compound	space group	system	theory	remark	result	experiment
CrI2	P2_1, no. 4	-	hybrid DFT (HSE06)	-	largest single-site spin moment (m_max) 3.798 μ_B	CrI2 (Cmc21): ordered moment 2.95 μB (for Cr, 8 K, time-of-flight neutron powder diffraction)
AgCo2Ni	Pmm2, no. 25	fixed RhCo2Ni cell	vdW-DF-C09	-	density of states N(E) averaged over approximately E_F ± 0.2 eV 1.123 states/eV per atom; Fermi velocity averaged over the Fermi surface 2.394 10⁵ m/s; spin polarisation in the vicinity of the Fermi level -70.79 %; largest single-site spin moment (m_max) 1.599 μ_B	-
cubic LaFeO3	-	-	DFT (PBE)	-	mass density 6.880 g/cm^3; ⟨d_NN⟩ 2.103 Å; unit cell dimension a 3.884 Å; average of the 6 shortest interatomic distances from the Fe site 1.942 Å	LaFeO3 (orthorhombic perovskite, Pbnm, Pnma): density 6.705 g/cm³ (powder, XRD Rietveld refinement)
ordered In0.5Al0.5Sb	R3m, no. 160	-	DFT (PBE)	-	computed lowest direct band-gap energy E_dir 0.456 eV	-
Al2NP	R3m	+0.5% uniaxial strain along [1-100]	DFT-LDA	-	minimum optical phonon frequency ω_min at the Γ point (imaginary modes negative) 153.2 1/cm	-
SnHg2S3	Immm	-	PET-MAD-S 1.6 (machine-learned potential)	-	atomic volume 22.0 Å³/atom	-
PtPdGeSi	P21/m	-0.5% biaxial strain in the (001) plane	DFT (PBE)	-	unit cell dimension a 5.714 Å; unit-cell edge length b 3.595 Å; unit cell dimension c 6.209 Å; mass density 10.47 g/cm^3; ⟨d_NN⟩ 2.466 Å; distance from germanium to the closest atom in its first coordination shell 2.547 Å	-
Li2MnTa3O8	R3m	-	DFT (PBEsol)	-	unit cell dimension a 5.945 Å; unit cell dimension c 15.51 Å; mass density 7.761 g/cm^3; ⟨d_NN⟩ 1.997 Å; distance from tantalum to the closest atom in its first coordination shell 2.024 Å; maximum first-shell Ta–neighbour separation r_max 2.131 Å	-
Ba2ZnSeO6	Fm-3m, no. 225	-	hybrid DFT (HSE06)	-	computed lowest direct band-gap energy E_dir 0.773 eV	-
In4AlP2As3	I-4m2, no. 119	-	DFT (r2SCAN)	-	atomic volume 26.2 Å³/atom	-
MnAs	Fm-3m, no. 225	-	DFT (PBE)	-	computed VBM–CBM gap 0.00 eV	MnAs (P63/mmc): band gap 0 eV (metallic, no gap)
NbMo3S3Se2Te3	Pm, no. 6	-	optB88-vdW	doubtful	density of states N(E) averaged over approximately E_F ± 0.4 eV 0.299 states/eV per atom	-
Sc2AlGaN4	Cm, no. 8	-	PET-OMat-S (machine-learned potential)	-	formation energy per atom -1.23 eV atom⁻¹	-
In7GaWSe7	P3m1, no. 156	-	rev-vdW-DF2	-	atomic volume 27.6 Å³/atom	-
SnO2	P4_2/nmc, no. 137	-	DFT (PBEsol)	doubtful	⟨d_NN⟩ 2.034 Å; average of the 4 shortest interatomic distances from the Sn site 2.034 Å	-
ordered Zr0.5Ti0.5N	C2/m, no. 12	under uniaxial strain of -1.5% in the [001] direction	DFT (r2SCAN)	-	atomic volume 10.8 Å³/atom	-
Cs6OCl4	R-3c	+2% biaxial strain in the (0001) plane, other dimensions held	DFT (PBE)	-	elastic strain energy 1.935 meV atom⁻¹; mean biaxial stress (tension positive) 0.427 GPa	-
HfWN2	P-3m1, no. 164	-	PW91	-	total density of states (TDOS) at E_F 0.184 states/eV per atom; Fermi velocity averaged over the Fermi surface 4.172 10⁵ m/s	-
1T-CrS2	-	-	rev-vdW-DF2	doubtful: the cells may be in different spin or electronic states, so their differences needn't come from the stated change	energy relative to the R-3m phase -49.11 meV atom⁻¹	-
LaLuO3	P3m1, no. 156	-	SevenNet-l3i5 (machine-learned potential)	-	minimum optical phonon frequency ω_min at the Γ point (imaginary modes negative) 89.51 1/cm	-
Co3In2Te2	R-3m, no. 166	ferromagnetic configuration	DFT (r2SCAN)	doubtful	formation energy per atom 0.03 eV atom⁻¹	-
YScInN3	Imm2, no. 44	under biaxial strain of -0.8% in the (001) plane	PET-OMAD-S (machine-learned potential)	-	atomic volume 12.6 Å³/atom	-
Ba2ZrTiO6	P4mm	-	hybrid DFT (HSE06)	-	computed VBM–CBM gap 3.98 eV	Ba2ZrTiO6 (alloy, Pm-3m): band gap 3.3 eV (diffuse reflectance)
HfN	F-43m, no. 216	under 5 GPa pressure	DFT (PBEsol)	doubtful	Fermi velocity averaged over the Fermi surface 7.606 10⁵ m/s	-
Ag3Cu3AlSn	Pm, no. 6	under biaxial strain of +3.6% in the (001) plane	MACE-MPA-0 (machine-learned potential)	-	atomic volume 16.2 Å³/atom	-
ordered Cd0.5Zn0.5S	Pm, no. 6	-	DFT (PBEsol)	-	formation energy per atom -0.69 eV atom⁻¹	-
CoNi2Sn6	I4/mmm, no. 139	-	PET-OMat-S (machine-learned potential)	-	minimum optical phonon frequency ω_min at the Γ point (imaginary modes negative) 52.60 1/cm	-
LiScCr2O4	Pmmm	-	DFT (PBEsol)	-	magnetic moment 0.00 Bohr magnetons per atom	-
Sc4YN5	R-3m	-	SevenNet-l3i5+D3(BJ) (machine-learned potential)	-	minimum optical phonon frequency ω_min at the Γ point (imaginary modes negative) 114.3 1/cm	-
VW2N3	P-6m2, no. 187	-	SevenNet-0 (machine-learned potential)	-	bulk modulus K 325 GPa	-
BaYAs	I4/mmm	+1% biaxial strain in the (110) plane	rSCAN	-	density of states N(E) averaged over approximately E_F ± 0.2 eV 0.920 states/eV per atom	-
RuCo3GeSi3	R3, no. 146	-	PET-OMat-S (machine-learned potential)	-	VRH shear modulus G 93.97 GPa; Hill-averaged Young's modulus 243.1 GPa; C11 316.1 GPa; C12 130.1 GPa; C13 132.4 GPa; C33 344.8 GPa	-